DFT results

Task: estimate the PET-OMat-S (machine-learned potential) result for Mg2Rh2Ge [C2/m, monoclinic].
Answer: volume 17.3 Å³ per atom

Q: What does PET-OMat-S (machine-learned potential) give for InTaO4 [Cmmm, orthorhombic] (uniaxially strained by +2% along [100])?
A: The mean lattice thermal conductivity at 300 K is 10.88 W/(m K) and the mean lattice thermal conductivity at 300 K with a single isotope of each element is 10.89 W/(m K).

Q: What does HSE06 give for Y2ZrRh3 [P-3m1, trigonal]?
A: The energy of formation is -0.99 eV per atom.

Q: What does HSE06 give for LaAuSi2 [R-3m, rhombohedral]?
A: The theoretical band gap is 0.00 eV.

Task: estimate the PBEsol result for Ti4ZnCoN2 [Amm2, orthorhombic] ((010) biaxial strain, ε_∥ = +2.4%, ε_⊥ = 0).
Answer: mean distance to the nearest neighbour 2.167 Å, shortest distance from Ti to its first shell of neighbours 2.027 Å and longest distance from Ti to its first shell of neighbours 2.135 Å

Task: estimate the SCAN+rVV10 result for TiCuAg [I4mm, tetragonal].
Answer: volume 14.7 Å³ per atom

Q: What does HSE06 give for TaNb4Mo [Cmmm, orthorhombic] (uniaxially strained by -1% along [100])?
A: The density of states within about 0.2 eV of the Fermi level is 0.955 states/eV per atom, the energy relative to the unstrained cell is 1.166 meV/atom and the uniaxial stress, positive in tension is -2.133 GPa.

Task: estimate the HSEsol result for ordered AlSb0.75As0.25 [R-3m, rhombohedral].
Answer: theoretical band gap 0.00 eV

Task: estimate the rev-vdW-DF2 result for La4N2Te3 [C2/c, monoclinic].
Answer: mean electron mass 0.91 electron masses

Q: What does LDA give for B1 PbS (+1.5% shear deformation between [110] and [001]) (remark: without LO-TO splitting)?
A: The top optical phonon is 81 cm⁻¹.
Experiment gives unstrained PbS (Fm-3m) a highest zone-centre phonon of 65.04 cm⁻¹ (300 K, zone-centre TO phonon).

Task: estimate the DD-RSH-CAM result for YScInN3 [P3m1, trigonal] (biaxial ε_∥ = -1.5%, (10-10) plane).
Answer: theoretical smallest direct gap 3.186 eV

Task: estimate the MACE-MPA-0 (machine-learned potential) result for Mg2Ge [P4/nmm].
Answer: volume 20.5 Å³ per atom